DFT results

| Formula | Symmetry | Case | lab value | Functional | Remark | Result |
|---|---|---|---|---|---|---|
| ZrNbN2 | P4/mmm | -1% uniaxial strain along [110] | - | r²SCAN | - | density of electronic states g(E) within roughly 0.2 eV on either side of the Fermi level 0.432 states/eV per atom; energy relative to the unstrained structure 2.054 meV/atom; uniaxial normal stress (compression negative) -6.046 GPa |
| Pd2BaAs2 | C2/m | - | - | GGA-PBEsol | doubtful: it includes the strain energy of another functional's geometry | formation enthalpy -0.75 eV/atom |
| Al4Sb3As | Amm2 | (001)-plane biaxial strain: +0.8% | - | GGA-PBE | - | V/N 28.7 Å^3/atom |
| GeSiO4 | Cmmm | - | - | MACE-MPA-0 (machine-learned potential) | - | V/N 8.9 Å^3/atom |
| soda niter (NaNO3) | - | (11-20) in-plane biaxial strain of +1.5%, no out-of-plane cell relaxation | - | GGA-PBE | - | mean distance to the closest neighbouring atom 1.507 Å; minimum first-shell distance around N 1.269 Å; maximum distance from N to its first-shell neighbors 1.269 Å |
| BAl5P6 | Cm | - | - | rSCAN | - | CBM effective mass 0.39 m₀ |
| IrTiO3 | R3c | 5 GPa | - | revPBE | - | density of electronic states g(E) within roughly 0.2 eV on either side of the Fermi level 0.614 states/eV per atom; spin polarisation of the electronic states near the Fermi level 66.01 %; max. atomic spin moment ms 0.521 μ_B |
| GaGe | F-43m | - | - | vdW-DF-cx | - | V/N 24.0 Å^3/atom |
| SnAlTe2 | P4/mmm | - | - | PET-OMat-S (machine-learned potential) | without LO-TO splitting | ω_max(Γ) 92 1/cm |
| Ca7NiPt2O12 | R32 | - | - | PBE+U | - | formation enthalpy -2.54 eV/atom |
| SnHfSr2O6 | C2/m | 12 GPa | - | MACE-MPA-0 (machine-learned potential) | - | V/N 12.9 Å^3/atom |
| 27R-SiC | R3m | (0001)-plane biaxial strain: +3% | - | Tersoff (force field) | - | energy relative to the unstrained structure 30.69 meV/atom; average in-plane normal stress (+ tensile, − compressive) 15.87 GPa |
| MoCrN2 | P-3m1 | 8 GPa | - | GGA-PBE | doubtful | V/N 8.9 Å^3/atom |
| Al3Co | P4/mmm | - | - | PET-OMat-S (machine-learned potential) | - | V/N 14.2 Å^3/atom |
| AlFeLa2O6 | R-3 | uniaxial strain ε = +1.2% along [1-100] | - | GGA-PBEsol | doubtful: the cells may be in different spin or electronic states, so their differences needn't come from the stated change | c lattice constant 13.23 Å; volumetric mass density 6.619 g/cm3; mean distance to the closest neighbouring atom 2.012 Å; minimum first-shell distance around O 1.898 Å; maximum distance from O to its first-shell neighbors 2.019 Å; average transverse strain 1.381 % |
| Cd3Na2Te4 | P-43m | - | - | DFT-LDA | - | K0 34 GPa |
| wurtzite HgTe | - | - | HgTe (F-43m): volume = 33.70 Å³/atom (diffraction) | r²SCAN | - | V/N 35.6 Å^3/atom |
| SnCa3I8 | P3m1 | - | - | rev-vdW-DF2 | - | CBM effective mass 0.41 m₀ |
| Zn2CdO3 | Cm | - | - | GGA-PBEsol | - | cell length a 12.16 Å; cell length b 3.330 Å; c lattice constant 8.062 Å; volumetric mass density 6.114 g/cm3; mean distance to the closest neighbouring atom 2.003 Å; lattice parameter β (conventional cell) 104.3 deg |
| Al9WTi2 | P4/mmm | uniaxial strain ε = -2.4% along [001] | - | GGA-PBEsol | - | computed band gap 0.00 eV |
| ZnSiN2 | P3m1 | (0001)-plane biaxial strain: +0.75% | - | vdW-DF-cx | - | computed minimum direct band gap 0.665 eV |
| YNaCs2Cl6 | I4/mmm | - | - | DFT-LDA | - | computed band gap 4.84 eV |
| Na3PS2Se2 | P2_1 | - | - | GGA-PBE | - | CBM effective mass 0.56 m₀ |
| Mo5W3N8 | Cm | (001)-plane biaxial strain: -1% | - | GGA-PBEsol | - | V/N 9.8 Å^3/atom |